DFT results

Compound; Symmetry; System; Functional; Result; observed
TiZn2O4; Imma; -; r2SCAN; volume 10.8 Å^3/atom; TiZn2O4 (P4322): volume = 10.81 Å³/atom (diffraction)
MgCuP2O7; P-1; -; r²SCAN+U; "maximum magnetic moment on an individual atom 0.75 μ_B; magnetisation μ_0M 0.00 T; energy change from FM to the most stable non-FM ordering -6 meV per magnetic atom"; -
chalcopyrite MgGeAs2; -; temperature: 100; HSE06; phonon thermal conductivity along c at 100 K from Boltzmann transport calculations with the HSE06 hybrid functional 69.54 W/mK; -
V2Cr2C3; C2/m; -; r2SCAN; total magnetic moment per atom 0.00 Bohr magnetons per atom; -